formula; symmetry; case; measured; method; remark; work function [eV]
TiWC; P3m1; (11-20) surface, 7.5 Å film; -; PBEsol; -; 3.71
ScAg; -; slab cut parallel to the (110) plane, about 10 Å thick, with magnesium in place of the outermost scandium; -; PBEsol; -; 3.86
MnNiAl(11-20) surface; P6₃/mmc; 6.2 Å thick film; -; LDA; -; 4.75
3C-elemental silver(111) surface; -; 7.2 Å thick film; work function 4.46 eV ((111) face); PBE; -; 4.50
YCI; -; 2D sheet; -; r2SCAN; -; 4.36
L21 Co₂NiGe(110) surface; -; 5.9 Å thick film; -; PBEsol; -; 4.92
Mg3Li2Au; P-3m1; (10-10) surface, 12.0 Å film; -; PBEsol; -; 3.24
PbSiO₄(100) surface; Pmn2₁; 4.5 Å thick film; -; LDA; -; 7.49
CuCoAl₂(110) surface; P4/mmm; 6.0 Å thick film; -; LDA; -; 4.94
titanium monosilicide (TiSi); -; slab cut parallel to the (100) plane, about 10 Å thick, with carbon in place of the outermost silicon; -; PBEsol; -; 2.95
BaMg₂N₂; -; slab cut parallel to the (110) plane, around 11 Å in thickness, indices relative to the ordered structure's axes; -; PBE+D3(BJ); doubtful; 2.37
HfSeTe; -; neutral Te-on-Se antisite in a sheet, 36-atom cell; -; PBEsol; -; 4.82
cubic zirconium mononitride(110) surface; -; 6.4 Å thick film; ZrN (Fm-3m): work function 3.9 eV; PBEsol; -; 2.99
D022 VNi₃(100) surface; -; 8.7 Å thick film; -; PBE; -; 4.72
W₂MoSi₆(100) surface; C2/m; 11.8 Å thick film; -; rev-vdW-DF2; -; 4.99
Co₂NiSi₆(100) surface; Immm; 3.8 Å thick film; -; PBEsol; -; 4.59
ZnAg₃(0001) surface; P6₃/mmc; 4.6 Å thick film; -; LDA; doubtful; 4.79
MoRuN₂(11-20) surface; P6₃/mmc; 7.1 Å thick film; -; optB88-vdW; -; 4.97
HfSnSe₄; -; 2D sheet; -; PBEsol; -; 5.78
rock-salt HfN; Fm-3m; (110) surface, 6.4 Å film; HfN (Fm-3m): work function 3.7 eV; PBEsol; -; 3.51
Pt3PdBi8; R-3; (0001) surface, 7.8 Å film; -; PBE; -; 4.08
niobium monophosphide (NbP); I4₁md; (110) face, 3.5 Å thick film; -; HSE06; -; 4.24
La₃Pb₇(010) surface; Cmmm; 13.0 Å thick film; -; r2SCAN; -; 3.25
TiNiGeSi(100) surface; Pmn2₁; 7.6 Å thick film; -; PBEsol; -; 4.33